We ran r²SCAN on ordered Ba2.5Sr0.5OS2 [C2/m, monoclinic] and found that its theoretical band-gap energy is 2.5 eV. When InYS2 [R-3m, rhombohedral] is calculated with PBEsol, the θ_D from the mean sound velocity is 280.9 K. When InCuPt2 [P4/mmm, tetragonal] is calculated with PBEsol, the cell volume per atom is 15 Å³ per atom. We ran r²SCAN on PbHgCu2S4 [I-42m, tetragonal] (+2% equibiaxial strain in (001), other strain components zero) (remark: without LO-TO splitting) and found that its highest-frequency Γ mode without LO–TO splitting is 279 1/cm. When Ir2HfTiY [I-4m2, tetragonal] (at the lattice parameters of YTiNbIr2) is calculated with PBEsol, the phonon-limited in-plane resistivity ρ_ab at room temperature is 43.13 μΩ-cm, the c-axis electron-phonon resistivity at room temperature is 47.38 μΩ-cm, the EPC constant λ is 0.387 and the electron mean free path λ (300 K) is 4.076 nm. When WTi4C4 [I4/m, tetragonal] is calculated with r²SCAN, the crystallographic density D_x is 7.005 g/cm^3, the average nearest-neighbor distance is 2.058 Å, the cell parameter a is 6.788 Å, the lattice parameter c is 4.356 Å and the mean distance between the tungsten site and the 4 closest atoms is 2.120 Å. When CuBSSe [I212121, orthorhombic] is calculated with PBEsol, the K_0 is 114 GPa. We ran r²SCAN+rVV10 on PdBa2Ge [R3m, rhombohedral] and found that its formation energy from the elements is -0.7 eV atom⁻¹. When AgBa2P [R-3m, rhombohedral] is calculated with PET-MAD-S 1.6 (machine-learned potential), the K_0 is 23 GPa. When N [C2221, orthorhombic] is calculated with rVV10 (remark: without LO-TO splitting), the highest-frequency Γ mode without LO–TO splitting is 2318 1/cm. Experiment gives N2 (Pa-3) a highest zone-centre phonon of 2328 cm⁻¹ (Raman). We ran SOGGA on ordered In0.25Ga0.5Al0.25Sb [I-4, tetragonal] (remark: without LO-TO splitting) and found that its highest-frequency Γ mode without LO–TO splitting is 302 1/cm. We ran MS2 on InRuSc2 [P4/mmm, tetragonal] (at a pressure of 1.5 GPa) and found that its cell volume per atom is 19 Å³ per atom. Experiment gives InRuSc2 (P4/mmm) at ambient pressure a volume of 19.23 Å³/atom (293 K, diffraction). We ran r²SCAN on ZrSi2C3 [I-4m2] and found that its theoretical min. direct gap is 0.551 eV. When In3Al2AsSb4 [R3m] is calculated with r²SCAN (remark: without LO-TO splitting), the highest-frequency Γ mode without LO–TO splitting is 348 1/cm. We ran HISS on TiN [P-62m] and found that its cell volume per atom is 10 Å³ per atom. Experiment gives TiN (Fm-3m) a volume of 9.51 Å³/atom (diffraction). We ran HSE06 on In2ZnAu [P63/mmc, hexagonal] and found that its formation energy from the elements is -0.1 eV atom⁻¹. We ran HSE06 on Mg2Au2Sr3P4 [P-3m1, trigonal] and found that its formation energy from the elements is -1.0 eV atom⁻¹. We ran LDA on chalcopyrite InAgS2 ((001) plane strained biaxially by -3%) and found that its E_strain is 7.044 meV atom⁻¹ and its direction-averaged in-plane stress σ_ip (positive for tension) is -1.631 GPa. We ran PET-OMat-S+D3(BJ) (machine-learned potential) on Al2CuAgTe4 [I-42m, tetragonal] and found that its cell volume per atom is 28 Å³ per atom. We ran PBEsol on Ba3As2Sb [P-62m, hexagonal] and found that its G_VRH is 15.15 GPa, its Hill Young's modulus E_H is 39.67 GPa, its single-crystal elastic constant C11 is 55.14 GPa, its single-crystal elastic constant C12 is 30.54 GPa, its single-crystal elastic constant C13 is 23.48 GPa and its single-crystal elastic constant C33 is 49.15 GPa. When ZnPd2V [Fmmm, orthorhombic] is calculated with MACE-MPA-0 (machine-learned potential), the formation energy from the elements is -0.3 eV atom⁻¹. We ran PBEsol on TlAgSe [Pnma, orthorhombic] and found that its theoretical band-gap energy is 0.4 eV. When ordered Ge0.7Si0.3 [Imm2, orthorhombic] is calculated with PBEsol, the K_0 is 76 GPa. We ran r²SCAN on AsCl2Br [P1] (remark: doubtful: it includes the strain energy of another functional's geometry) and found that its formation energy from the elements is -0.8 eV atom⁻¹.